Calculated properties

Fe₆GaSn in P-6m2 by DFT (PBEsol) -> density of states N(E) averaged over approximately EF ± 0.2 eV 0.544 states/eV per atom, electron spin polarization in an energy window around EF -26.24 %, largest local magnetic moment (spin contribution) 2.165 μ_B
Cr₆Ni₃Pt in Amm2, at a pressure of 8 GPa by r2SCAN meta-GGA -> density of states N(E) averaged over approximately EF ± 0.2 eV 1.059 states/eV per atom
YCo₂Ga₂ in I4/mmm by HSE06 hybrid DFT -> density of states N(E) averaged over approximately EF ± 0.2 eV 0.373 states/eV per atom
Cr3Si-type V₃Ni by rVV10 -> density of states N(E) averaged over approximately EF ± 0.2 eV 1.553 states/eV per atom
MgCdNi₄Ga₂ in Cmmm by vdW-DF2 -> density of states N(E) averaged over approximately EF ± 0.2 eV 0.652 states/eV per atom
RuNiCoGa in F-43m by r²SCAN-L -> density of states N(E) averaged over approximately EF ± 0.2 eV 0.848 states/eV per atom, average vF 2.261 10⁵ m/s, electron spin polarization in an energy window around EF -24.78 %, largest local magnetic moment (spin contribution) 1.422 μ_B
YMnCuP₂ in I-4m2 by PBEsol+SOC (remark: not the ground state) -> density of states N(E) averaged over approximately EF ± 0.2 eV 0.568 states/eV per atom, largest local magnetic moment (spin contribution) 1.556 μ_B, maximum magnitude of the site-projected orbital moment 0.034 μ_B
Co₇Sn in Fm-3m, at the lattice parameters of Pd₇Sn by optB88-vdW+SOC -> density of states N(E) averaged over approximately EF ± 0.2 eV 1.759 states/eV per atom, largest local magnetic moment (spin contribution) 1.891 μ_B, maximum magnitude of the site-projected orbital moment 0.127 μ_B
Ti₂CoCu in P4/mmm, at the lattice parameters of Ti₂CoAu by DFT (PBEsol) (remark: doubtful: it relaxed to a cell whose proportions differ from the given one's by over 8%) -> density of states N(E) averaged over approximately EF ± 0.2 eV 1.345 states/eV per atom, average vF 2.231 10⁵ m/s, electron spin polarization in an energy window around EF 20.92 %, largest local magnetic moment (spin contribution) 0.528 μ_B
AgCu₂PbSe₄ in I-42m by DFT (PBEsol) -> density of states N(E) averaged over approximately EF ± 0.2 eV 0.504 states/eV per atom
Zr₂TaC₂ in C2/c by AM05 -> density of states N(E) averaged over approximately EF ± 0.2 eV 0.401 states/eV per atom
SrPdAuAsSb in P4/nmm by vdW-DF -> density of states N(E) averaged over approximately EF ± 0.2 eV 0.354 states/eV per atom
Co₂TaSi₂ in I4/mmm, biaxial ε∥ = -2.4%, (100) plane by r2SCAN meta-GGA -> density of states N(E) averaged over approximately EF ± 0.2 eV 0.430 states/eV per atom, energy relative to the unstrained structure 19.87 meV/atom, average in-plane stress (tensile positive) -10.87 GPa
B2 nickel(II) oxide by r²SCAN+SOC (remark: not the ground state) -> density of states N(E) averaged over approximately EF ± 0.2 eV 1.018 states/eV per atom, largest local magnetic moment (spin contribution) 1.479 μ_B, maximum magnitude of the site-projected orbital moment 0.112 μ_B [observed: NiO (rocksalt (cubic), antiferromagnetic, Fm-3m): ordered moment 1.77 μB (for Ni)]
BaCuGa₃ in I4mm, biaxial ε∥ = +1.6%, (001) plane by TASK -> density of states N(E) averaged over approximately EF ± 0.2 eV 0.369 states/eV per atom
PtTaF₆ in C2/m, -3.6% (100) biaxial strain, out-of-plane dimension fixed by DFT-LDA -> density of states N(E) averaged over approximately EF ± 0.2 eV 0.437 states/eV per atom, energy relative to the unstrained structure 17.85 meV/atom, average in-plane stress (tensile positive) -6.709 GPa
CaLaRu₄Ge₄ in P4/mmm by HSEsol -> density of states N(E) averaged over approximately EF ± 0.2 eV 0.315 states/eV per atom
La₅Si₄ in C2/m by r²SCAN+SOC -> density of states N(E) averaged over approximately EF ± 0.2 eV 0.758 states/eV per atom
Zn₂PtSn in Cmc2₁ by DFT-LDA -> density of states N(E) averaged over approximately EF ± 0.2 eV 0.331 states/eV per atom
MgPdAu₆ in I4/mmm, biaxial ε∥ = -2.4%, (001) plane by DFT (PBEsol) -> density of states N(E) averaged over approximately EF ± 0.2 eV 0.281 states/eV per atom, average in-plane stress (tensile positive) -3.866 GPa
Ga₅N₂PSb₂ in R3m, at the lattice parameters of Ga₅N₂PAs₂ by r2SCAN meta-GGA -> density of states N(E) averaged over approximately EF ± 0.2 eV 0.151 states/eV per atom
Ir₃GaC in Pm-3m by SOGGA -> density of states N(E) averaged over approximately EF ± 0.2 eV 0.762 states/eV per atom, Voigt–Reuss–Hill shear modulus 51.54 GPa, Hill Young's modulus EH 146.1 GPa, stiffness matrix element C11 420.6 GPa, stiffness matrix element C12 232.7 GPa, stiffness matrix element C44 33.67 GPa
Ba₂Mo₂NO₅ in P4/mmm by r²SCAN+rVV10 -> density of states N(E) averaged over approximately EF ± 0.2 eV 0.251 states/eV per atom
Nb3Al2Mo4 in P-3m1, -4.5% uniaxial strain along [1-100], other dimensions held by TASK -> density of states N(E) averaged over approximately EF ± 0.2 eV 0.547 states/eV per atom